Calculated properties

monoclinic Mo2Ti2Si3Ge [Pm] / DFT (PBE) / mean atomic volume 15.4 Å³/atom
BeO [P42/mnm], -2% biaxial strain in the (001) plane / PBEsol+D3 / mean atomic volume 6.9 Å³/atom; vs observed: unstrained BeO (P42/mnm): volume 6.97 Å³/atom (diffraction)
tetragonal Sr2HfRuO6 [P4/mbm], -2% biaxial strain in the (001) plane / DFT-LDA / mean atomic volume 11.9 Å³/atom
cubic Cs2InSbBr6 [Fm-3m] / CHGNet 0.3.0+D3(BJ) (machine-learned potential) / mean atomic volume 39.1 Å³/atom
WMoSeTe3 [P3m1], -0.8% biaxial strain in the (0001) plane / rev-vdW-DF2 / mean atomic volume 23.8 Å³/atom
cubic SrCaSn2O6 [Fm-3m], at 5 GPa / revTPSS / mean atomic volume 13.0 Å³/atom
IrCo3 [Cmc21], -0.8% biaxial strain in the (001) plane / DFT (PBE) / mean atomic volume 11.8 Å³/atom
rhombohedral Ag2TaNbO6 [R3] / DFT (PBE) / mean atomic volume 12.5 Å³/atom
CaSnO2 [P4mm] / optB88-vdW / mean atomic volume 18.3 Å³/atom
cubic Nb3AlN4 [Pm-3m] / r2SCAN meta-GGA / mean atomic volume 10.6 Å³/atom
KYHf2O6 [Fm-3m] / MACE-MPA-0 (machine-learned potential) / mean atomic volume 13.8 Å³/atom
cubic Au2AgCu [Fm-3m] / PET-OMat-S (machine-learned potential) / mean atomic volume 16.5 Å³/atom